With r²SCAN, from the optical spectrum, we obtain for Mg17Ga12 [#217] a free-carrier plasma frequency ω_p of 3.98 eV.
Calculations on CsLiCu2Se3 [#131] with r²SCAN, from the optical spectrum yield a free-carrier plasma frequency ω_p of 2.41 eV.
With r²SCAN, from the optical spectrum, we obtain for HfN [P63/mmc] a free-carrier plasma frequency ω_p of 5.21 eV. Measurements on HfN (Fm-3m) find a plasma energy of 8.01 eV (film, 295 K, Drude-Lorentz fit to published optical spectra).
With r²SCAN, from the optical spectrum, we obtain for Rb3C6F2 [P-3m1] a free-carrier plasma frequency ω_p of 3.47 eV.
Calculations on Y9Sn4Se10 [#65] with r²SCAN, from the optical spectrum yield a free-carrier plasma frequency ω_p of 3.75 eV.
With r²SCAN+rVV10, from the optical spectrum, we obtain for Sr3NdO4 [#221] a free-carrier plasma frequency ω_p of 3.90 eV.
Calculations on Th4GeTeSe2 [#123] with r²SCAN+rVV10, from the optical spectrum yield a free-carrier plasma frequency ω_p of 4.53 eV.
With PBEsol, from the optical spectrum, we obtain for Ca6Ta7N14 [#148] (wavelength: 555, thickness: 200) a free-carrier plasma frequency ω_p of 3.64 eV.
Calculations on Ta6Zn7 [#166] with r²SCAN, from the optical spectrum yield a free-carrier plasma frequency ω_p of 2.46 eV.
With r²SCAN, from the optical spectrum, we obtain for Zr13Tc2 [#87] a free-carrier plasma frequency ω_p of 2.46 eV.
Calculations on MgSc3CrZr3N8 [#166] (wavelength: 633, thickness: 10) with r²SCAN, from the optical spectrum yield a free-carrier plasma frequency ω_p of 4.42 eV.
Calculations on Ac2OTe4 [Amm2] with r²SCAN, from the optical spectrum yield a free-carrier plasma frequency ω_p of 5.67 eV.